Simulation summary

| formula | symmetry | case | measured | theory | remark | result |
|---|---|---|---|---|---|---|
| monoclinic Sc<sub>3</sub>InGa<sub>2</sub>N<sub>6</sub> | #10 | - | - | r²SCAN | doubtful: it includes the strain energy of another functional's geometry | formation energy per atom -1.09 eV atom⁻¹ |
| alpha-GeS | - | - | smallest direct gap 1.6 eV (single crystal, room-temperature absorption) | rev-vdW-DF2 | - | calculated direct band gap 1.147 eV |
| rhombohedral Ge<sub>3</sub>Si | #160 | - | - | GGA-PBE | - | cell parameter a 4.014 Å; length of lattice vector c 19.66 Å; density 4.465 g/cc; ⟨d<sub>NN</sub>⟩ 2.441 Å; minimum pair distance r<sub>min</sub> (H atoms omitted) 2.424 Å |
| Au | Fm-3m | (111) surface, 21.2 Å film | Au (Fm-3m): mean surface energy 1.41 J/m² (near melting point) | PET-MAD-S 1.6 (machine-learned potential) | - | γ<sub>surf</sub> 0.83 J m-2 |
| monoclinic SnSi<sub>9</sub>C<sub>2</sub> | #8 | V<sub>C</sub> (q = 0) (next to 4 Si), supercell size: 36 atoms, reference: pure elements | - | MACE-MPA-0 (machine-learned potential) | - | energy of formation 0.33 eV |
| tetragonal WGeSi | #107 | In<sub>Si</sub>, In doping level: 11.1% | - | r²SCAN | - | D(E) averaged from about 0.4 eV below to about 0.4 eV above E<sub>F</sub> 0.214 states/eV per atom |
| cubic Li<sub>2</sub>PdAl | #216 | V<sub>Pd</sub> (q = 0), supercell size: 32 atoms, reference: pure elements | - | GGA-PBE | - | energy of formation 2.27 eV |
| scrutinyite-type SnO<sub>2</sub>(010) slab | - | 11.7 Å thick film | - | GGA-PBE | - | γ<sub>surf</sub> 1.31 J m-2 |
| orthorhombic Co<sub>2</sub>Si | #62 | - | volume 10.89 Å³/atom (diffraction) | PET-OMat-S (machine-learned potential) | - | volume per atom 10.7 Å3/atom |
| AgCu2AuSn2 | I4mm | (100) surface, 6.2 Å film | - | GGA-PBEsol | - | ⟨d<sub>NN</sub>⟩ 2.634 Å; separation of the film's two opposite outermost atomic planes 4.180 Å; shortest interatomic contact 2.574 Å |
| C16 Zr2Ni | I4/mcm | (101) surface, 8.2 Å film | - | GGA-PBE | - | γ<sub>surf</sub> 1.74 J m-2 |
| luzonite AlGa3As4 | P-43m | - | - | GGA-PBEsol | - | formation energy per atom -0.34 eV atom⁻¹ |
| Sc2SeTe2 | - | neutral Te vacancy in a sheet, 35-atom cell | - | GGA-PBE | doubtful | electron work function 4.67 eV |
| monoclinic NbSSe | #6 | Se<sub>S</sub> (q = 0) (site 2 of 2), supercell size: 36 atoms, reference: pure elements | - | PBE+D3(BJ) | doubtful: it relaxed to a cell whose proportions differ from the given one's by over 8% | energy of formation 0.48 eV |
| monoclinic In<sub>3</sub>Se<sub>2</sub>S | #8 | nanosheet, 1 monolayer | - | PET-OMat-S (machine-learned potential) | doubtful: it includes the strain energy of another functional's geometry | formation energy per atom -0.52 eV atom⁻¹ |
| SnSiGe2 | P-4m2 | - | - | DFT-LDA | - | Voigt–Reuss–Hill shear modulus 47.17 GPa; aggregate Young's modulus Y (VRH) 115.2 GPa; polycrystalline Poisson's ratio ν (Hill average) 0.221; isotropic aggregate V<sub>P</sub> 5.072 km s⁻¹; v<sub>t</sub> (polycrystal) 3.035 km s⁻¹; θ<sub>D</sub>^el 348.2 K |